Simulation summary

crystal & symmetry & system & theory & result & expt. \\
\hline
Bi$_2$Pd$_2$SrZr & R3m, rhombohedral & uniaxially strained by -1% along [1-100] & PET-OMAD-S (machine-learned potential) & average volume per atom 25 A^3/atom & - \\
Co$_6$Ge$_5$NiZr & P-6m2, hexagonal & - & GGA-PBEsol & maximum spin magnetic moment on a single atom 0.226 μ_B & - \\
CdCuO$_8$W$_2$ & P2, monoclinic & - & SevenNet-0 (machine-learned potential) & lowest zone-center optical phonon frequency (negative if imaginary) 65.84 cm^-1 & - \\
Pb$_2$ZrTiO$_6$ (lead zirconate titanate 50/50) & Pmm2, orthorhombic & under biaxial strain of +2.4% in the (010) plane & GGA-PBE & strain energy 6.217 meV per atom; average in-plane stress (σ$_{xx}$ + σ$_{yy}$)/2 (tensile > 0) 2.867 GPa & - \\
sylvite (muriate of potash) & - & - & optB88-vdW & electron effective mass m* 0.45 m_0 & electron mass 0.9 m_e (polaron mass, approximate, cyclotron resonance) \\
bcc elemental sodium & - & - & r²SCAN & average volume per atom 38 A^3/atom & volume 37.71 Å³/atom (5 K, diffraction) \\
Hf$_3$NbO$_8$ & P-4m2, tetragonal & (001) in-plane biaxial strain of +2%, no out-of-plane cell relaxation & r²SCAN & calculated bandgap energy 0.0 eV & - \\
PbTe (lead monotelluride) & Cmcm, orthorhombic & - & r2SCAN+rVV10 & ρ 8.230 g cm⁻³; average nearest-neighbor distance 3.008 angstrom; a 4.528 angstrom; lattice constant b 12.69 angstrom; c 4.703 angstrom; average distance from the Te site to its 5 nearest neighbors 3.213 angstrom & PbTe (Fm-3m): density 8.16 g/cm³ (given as specific gravity) \\
As$_2$Se$_4$Sn & I-4m2, tetragonal & - & PET-MAD-S 1.6 (machine-learned potential) & average volume per atom 24 A^3/atom & - \\
ordered Hg$_{0.75}$Zn$_{0.25}$ & Pm-3m, cubic & - & GGA-PBEsol & average volume per atom 21 A^3/atom & - \\
SiO$_2$ (silicon(IV) oxide) & P6$_2$22, hexagonal & - & GGA-PBE & ΔE relative to P213 7.68 meV per atom & - \\
cubic BaTiO3 & Pm-3m & -2.4% uniaxial strain along [110], other dimensions held & GW (G₀W₀@PBE) & calculated bandgap energy 3.0 eV & unstrained BaTiO3 (Pm-3m): band gap 3.41 eV (thermal gap from high-temperature equilibrium conductivity (above 600 C), conductivity minimum vs PO2) \\